DFT results

orthorhombic PbZnSSe (No. 25) | DFT-PBE | m<sub>e</sub>* 0.32 m_e
In6GaSb2As5 (R3m) | PET-MAD-S 1.6 (machine-learned potential) | wavenumber of the lowest-lying optical phonon at the Brillouin zone centre (negative if imaginary) 22.99 cm⁻¹
monoclinic KH<sub>2</sub>PO<sub>3</sub>Te (No. 8), uniaxially strained by +1.2% along [010] | PET-MAD-S 1.6 (machine-learned potential) | E<sub>strain</sub> 0.274 meV/atom | longitudinal stress in uniaxial tension (+) or compression (−) 0.447 GPa
AlB2-type yttrium diboride, under biaxial strain of +1.6% in the (0001) plane | PET-OMat-S (machine-learned potential) | volume 12.4 Å³ per atom; vs lab value: unstrained YB2 (P6/mmm): volume 12.12 Å³/atom (diffraction)
rock-salt sodium bromide (No. 225), under biaxial strain of -1.2% in the (001) plane | DFT-PBE | mass density 3.186 g/cc | mean NN distance 2.975 Å | shortest Na–X distance (X in the first shell) 2.975 Å | distance from Na to its farthest first-shell neighbor 3.030 Å | perpendicular strain ε<sub>⊥</sub> along the (001) normal 0.618 %; vs lab value: unstrained NaBr (rock salt, Fm-3m): density 3.202 g/cm³ (300 K, X-ray density)
tetragonal MnCoPd<sub>3</sub>Ni<sub>3</sub> (No. 115), (100) in-plane biaxial strain of +3%, no out-of-plane cell relaxation | DFT-PBEsol (remark: doubtful) | E<sub>strain</sub> 26.55 meV/atom
tetragonal Li<sub>4</sub>Fe<sub>4</sub>As<sub>3</sub>Bi (No. 99), ferromagnetically ordered | AM05 | N(E) within ~0.4 eV of E<sub>F</sub> 0.695 states/eV per atom | spin polarisation near the Fermi level -27.85 % | maximum local spin moment 0.394 μ_B
monoclinic indium digermanate | DFT-PBE | lattice constant a 6.740 Å | b 8.987 Å | unit-cell parameter c 5.026 Å | mass density 5.438 g/cc | mean NN distance 1.848 Å | β angle of the conventional unit cell 102.4 deg; vs lab value: a = 6.647, b = 8.773, c = 4.918 Å (300 K, X-ray diffraction, on the paper's own axes)
trigonal MgCdSSe (No. 156) | PBE0@PBE | computed band gap 3.37 eV
orthorhombic NaZnHBr<sub>2</sub> (No. 47) | PBEsol+D3(BJ) | computed band gap 1.56 eV
trigonal Ti<sub>3</sub>Ta<sub>5</sub>C<sub>4</sub> (No. 156), under biaxial strain of -3% in the (0001) plane | DFT-r2SCAN | volume 12.9 Å³ per atom
HfReS2Se2 (P-6m2), +2.4% biaxial strain in the (0001) plane | DFT (LDA) | N(E) within ~0.2 eV of E<sub>F</sub> 0.423 states/eV per atom
Sn3GeO8 (C2/m), +2% biaxial strain in the (001) plane | DFT-PBEsol | harmonic mean of the directional hole effective masses 1.723 m_e | E<sub>strain</sub> 7.361 meV/atom | direction-averaged in-plane stress σ<sub>ip</sub> (positive for tension) 5.317 GPa
indium(II) sulfide (InS), 2D slab, +0.75% in-plane biaxial strain | MS2 | conduction band minimum below the vacuum level 4.33 eV
monoclinic ordered Cd<sub>0.5</sub>Zn<sub>0.5</sub>Br<sub>2</sub> (No. 10) | DFT-PBE (remark: doubtful) | harmonic mean of the directional hole effective masses 1.197 m_e
monoclinic ordered WGe<sub>0.8</sub>Si<sub>1.2</sub> (No. 8), under biaxial strain of +1% in the (001) plane | DFT-r2SCAN | N(E) within ~0.4 eV of E<sub>F</sub> 0.141 states/eV per atom